First-principles data

blue gold (AuIn₂) / DFT (r2SCAN) / atomic volume 23.6 Å3/atom; vs expt.: volume 22.91 Å³/atom (diffraction)
kotulskite (PdTe), compare: mixture / DFT (LDA) / computed Eg (LDA) 0.00 eV; vs expt.: band gap 0 eV (NiAs type, a metal, no gap)
TaRh₂B₂ (P3₁) / PET-MAD, in a cluster expansion on structures that the potential relaxed and DFT didn't / disordering temperature from a cluster expansion fitted to a machine-learning potential 3031 K / anti-site defect concentration at T = 1000 K (MLIP-trained CE) 0.0 % / E_ord (MLIP-CE) 162 meV per atom
CsAuP (Cmce) / r2SCAN+rVV10 / atomic volume 30.1 Å3/atom
rhombohedral La₂CoMnO₆ / r2SCAN+U / atomic volume 11.8 Å3/atom
RbHg₂SbBr₂ (Amm2) / r2SCAN+rVV10 / atomic volume 36.6 Å3/atom
Mg₅Ga₃ (Pbam) / a learned potential, on a structure that the potential relaxed and DFT didn't / equilibrium volume V0 from ML force field relaxation only (no DFT relaxation) 19.73 Å3/atom / MLFF formation energy E_form of the MLFF-optimised structure without DFT re-optimisation -0.100 eV per atom / ML-potential decomposition energy (negative if stable, structure relaxed by the potential and not by DFT) 36 meV per atom
LiTbMo2O8 (I-4) / DFT (r2SCAN) / atomic volume 12.2 Å3/atom